Crystal & Space group & Method & Remark & Heat of formation [eV/atom] & measured \\
\hline
C15 YRh$_{2}$ & - & vdW-DF2 & - & -0.80 & formation enthalpy = -196 kJ/mol (by direct-synthesis calorimetry) \\
orthorhombic SiS2 & Ibam & BLYP & it relaxed far from the starting structure & -0.70 & formation enthalpy = -250.6 kJ/mol (298 K) \\
skutterudite Ru₄CeP₁₂ & - & LDA & - & -0.79 & - \\
CaMn2O4 & Pbcm & revPBE & - & -1.99 & - \\
Tl2Hg3Te4 & C2/c & HSE06, corrected for spin-orbit coupling & - & -0.27 & - \\
C15 YFe$_{2}$ & Fd$\bar{3}$m & BEEF-vdW, with its ensemble's spread & - & -0.08 & - \\
perovskite KNiF3 & Pm-3m & r2SCAN & - & -2.66 & - \\
MnP-type IrSi & Pnma & vdW-DF-cx & - & -0.68 & formation enthalpy = -129 kJ/mol \\
alpha-PdSn$_{2}$ & - & vdW-DF2 & - & -0.21 & formation enthalpy = -150 kJ/mol (at 300 K, by direct drop calorimetry) \\
layered Cs$_{3}$Sb$_{2}$I$_{9}$ & - & PBE & - & -0.92 & - \\
sillenite Bi$_{12}$SiO$_{20}$ & - & vdW-DF3-opt2 & - & -1.51 & - \\
MoBr$_{3}$ & Pmmn & r2SCAN & - & -0.80 & MoBr3 (phase not stated): formation enthalpy = -284 kJ/mol (298 K) \\